First-principles data

Formula  Symmetry  System  expt.  Functional  Remark  Result
tetragonal Nb1 O8 Ta1 Zr2  P-4m2, No. 115  pressurized to 7.5 GPa  -  GGA-PBEsol  -  a 3.531 Å; c-axis lattice parameter 9.929 Å; mass per unit volume 7.840 g/cm³; mean NN distance 2.066 Å; shortest center-to-vertex distance in the Zr coordination polyhedron 2.069 Å; distance from Zr to its farthest first-shell neighbor 2.301 Å
monoclinic Hf4 Pt1 Si3  Pm, No. 6  biaxial ε_∥ = +3%, (001) plane  -  GGA-PBE  -  density of states N(E) averaged over approximately E_F ± 0.2 eV 0.606 states/eV per atom; strain energy 22.73 meV atom⁻¹; mean in-plane stress σ_∥ (positive = tensile) 6.438 GPa
tetragonal Al2 As2 Ga1 P1  I-4m2, No. 119  biaxial ε_∥ = +3%, (001) plane  -  PBE+D3(BJ)  -  mean atomic volume 22.6 Å^3/atom
trigonal C2 Ge1 Si2 Sn1  P3m1, No. 156  biaxial ε_∥ = +2.4%, (0001) plane  -  PET-MAD-S 1.6 (machine-learned potential)  -  mean atomic volume 16.0 Å^3/atom
LiCuZrS3  Cmcm  +2.25% biaxial strain in the (001) plane  -  GGA-PBE  -  a 3.737 Å; unit-cell edge length b 12.63 Å; c-axis lattice parameter 9.716 Å; mass per unit volume 3.737 g/cm³; mean NN distance 2.434 Å; shortest center-to-vertex distance in the S coordination polyhedron 2.278 Å
orthorhombic Bi1 I1 O2 Sr1  Cmcm, No. 63  -  -  HSE  -  calculated smallest valence-to-conduction band gap at the same k-point 4.317 eV
rutile GeO2  -  biaxial ε_∥ = +0.5%, (001) plane  unstrained GeO2 (P42/mnm): electronic permittivity = 4.4 (along c); unstrained GeO2 (crystalline, 6-coordinated Ge, P42/mnm): refractive index = 2.016 (at 589 nm, mean over crystal directions if anisotropic)  GGA-PBE  doubtful  mean clamped-ion dielectric constant 4.587; long-wavelength refractive index n_∞ averaged over polarisation directions 2.142
NaMoO2  R-3m  -  -  GGA-PBEsol  -  mean atomic volume 10.2 Å^3/atom
rhombohedral Ge3 Mn4 Si1  R3, No. 146  -  -  PET-OMat-S (machine-learned potential)  without LO-TO splitting  highest Γ-point phonon frequency 378 cm^-1
sulvanite Cu3NbS4  P-43m  -  -  r²SCAN  -  calculated VBM–CBM gap 1.84 eV
zinc-blende BP  -  biaxial ε_∥ = +3%, (001) plane  unstrained BP (zinc blende, F-43m): highest zone-centre phonon = 794 cm⁻¹ (300 K, Raman scattering)  GFN1-xTB (tight binding)  without LO-TO splitting  highest Γ-point phonon frequency 751 cm^-1
cubic Br6 Cs3 P1  Fm-3m, No. 225  -  -  vdW-DF-cx  -  mean atomic volume 38.7 Å^3/atom